{"formula": "tetragonal BeZn2MgTe4", "sg": "I-4", "xc": "HSE06 with spin-orbit coupling where it matters, at 300 K", "density-of-states mass of the holes in HSE06 [mₑ]": 0.56}
{"formula": "monoclinic Pb15Zr16O48Te", "sg": "C2", "xc": "HSE", "calculated band gap with spin-orbit coupling [eV]": 1.95, "density [g/cm³]": 7.80, "energy above competing phases [meV/atom]": 78}
{"formula": "triclinic MgGeV2O8", "sg": "P1", "xc": "HSE", "calculated least direct gap [eV]": 4.50, "density [g/cm³]": 3.59, "energy above competing phases [meV/atom]": 31}
{"formula": "rhombohedral Zr4SrCN4", "sg": "R-3m", "xc": "r²SCAN", "density [g/cm³]": 6.54, "energy above competing phases [meV/atom]": 0, "cohesive energy [eV/atom]": 6.76, "states at Fermi level [per eV per atom]": 0.21}
{"formula": "Nd24C2O35", "sg": "P-1", "case": "neutral Nd vacancy, Nd-rich", "xc": "r²SCAN", "formation energy [eV]": 7.91}
{"formula": "rhombohedral Ga8Te3S5", "sg": "R3m", "xc": "HSE", "calculated least direct gap [eV]": 1.60, "calculated band gap with spin-orbit coupling [eV]": 1.43}
{"formula": "tetragonal ZrCaN2", "sg": "I4_1/amd", "xc": "r²SCAN", "formation energy [eV/atom]": -1.68}
{"formula": "rhombohedral CrTi3C4", "sg": "R-3m", "xc": "r²SCAN", "largest atomic moment [μB]": 1.55, "magnetisation [T]": 0.00, "size of the spin polarisation at Fermi level [%]": 0.00, "lead of parallel spins over the best other order [meV per magnetic atom]": -9.2}
{"formula": "trigonal ZnSiN2", "sg": "P3m1", "xc": "HSE", "calculated band gap [eV]": 4.06}
{"formula": "Hf4Ru5Si", "sg": "R-3m", "xc": "a learned potential, quasi-harmonic to first order, on a structure that the potential relaxed and DFT didn't", "thermal expansion along c at 300 K by a learned potential [10⁻⁶/K]": 5.8}
{"formula": "rhombohedral Cd15Hg11Te20Se6", "sg": "R3m", "xc": "r2SCAN+rVV10", "shear modulus [GPa]": 12, "Young's modulus [GPa]": 32}
{"formula": "triclinic Mo5VBa6O24", "sg": "P-1", "case": "without spin polarization", "xc": "r2SCAN+U", "density [g/cm³]": 4.81}
{"formula": "rhombohedral Zr3O", "sg": "R-3", "xc": "r²SCAN", "density [g/cm³]": 6.67, "energy above competing phases [meV/atom]": 23, "cohesive energy [eV/atom]": 6.48, "states at Fermi level [per eV per atom]": 0.30}
{"formula": "Cs2WO4", "sg": "Pnma", "xc": "r2SCAN+rVV10", "formation energy [eV/atom]": -2.41}
{"formula": "SbAsS3", "sg": "P21/c", "xc": "HSE", "calculated least direct gap [eV]": 2.69, "calculated band gap with spin-orbit coupling [eV]": 2.44, "measured": "SbAsS3 (amorphous): optical gap = 1.93 eV (film, 298 K, indirect allowed Tauc fit, as-prepared, optical transmission)"}
{"formula": "orthorhombic GaBiO3", "sg": "Cmc2_1", "xc": "r²SCAN", "density [g/cm³]": 8.38, "cohesive energy [eV/atom]": 4.37}
{"formula": "TlInS2", "sg": "C2/c", "xc": "a search for surface states (r2SCAN+rVV10)", "calculated part of the gap that surface states fill [eV]": 0.00, "calculated reach of filled surface states into the gap [eV]": 0.00, "calculated reach of empty surface states into the gap [eV]": 0.00}
{"formula": "monoclinic Pt4RhFe", "sg": "P2/m", "xc": "r²SCAN", "net magnetic moment [μB/atom]": 0.00}
{"formula": "ZrZnPb", "sg": "P63/mmc", "case": "(10-10) surface", "xc": "r²SCAN", "work function [eV]": 4.30}
{"formula": "rhombohedral ZnLu2Se4", "sg": "R-3m", "xc": "r²SCAN", "net magnetic moment [μB/atom]": 0.00}
{"formula": "tetragonal Al2LaSr2O7", "sg": "I4/mmm", "case": "(001) slab", "xc": "r²SCAN", "work function [eV]": 4.11}
{"formula": "tetragonal AuNa2", "sg": "I4/mcm", "xc": "r2SCAN+rVV10", "volume [Å³/atom]": 24.4, "measured": "volume = 25.31 Å³/atom (diffraction)"}
{"formula": "tetragonal HfCu4Te4", "sg": "I-42m", "xc": "r2SCAN+rVV10", "volume [Å³/atom]": 24.2}
{"formula": "Bi6NbO8Cl7", "sg": "P21/m", "xc": "HSE", "calculated least direct gap [eV]": 3.12, "calculated band gap with spin-orbit coupling [eV]": 2.58}
{"formula": "trigonal Al3MgAs3Te", "sg": "P3m1", "case": "(01-12) slab", "xc": "r2SCAN+rVV10", "surface energy [J/m2]": 0.76}
{"formula": "tetragonal ZnCuAgSiSe4", "sg": "I-4", "case": "(211) slab", "xc": "r²SCAN", "surface energy [J/m2]": 0.46}
{"formula": "triclinic Ti5ScN4", "sg": "P-1", "xc": "GGA-PBEsol", "formation energy [eV/atom]": -1.68}
{"formula": "rhombohedral Hf8ScY11Rb4O36", "sg": "R-3m", "xc": "r2SCAN+rVV10", "density [g/cm³]": 6.67, "cohesive energy [eV/atom]": 7.17}
{"formula": "tetragonal Co4YB4", "sg": "P4_2/nmc", "case": "(110) slab", "xc": "r²SCAN", "work function [eV]": 3.19}
{"formula": "orthorhombic Fe2Co2O3N", "sg": "Cmm2", "xc": "r²SCAN", "volume [Å³/atom]": 11.4}
{"formula": "rhombohedral TlHf21Ge2C14Sb12", "sg": "R-3", "xc": "r²SCAN", "net magnetic moment [μB/atom]": 0.00}
{"formula": "cubic CdAg2O4", "sg": "Fd-3m", "xc": "r²SCAN", "bulk modulus [GPa]": 128}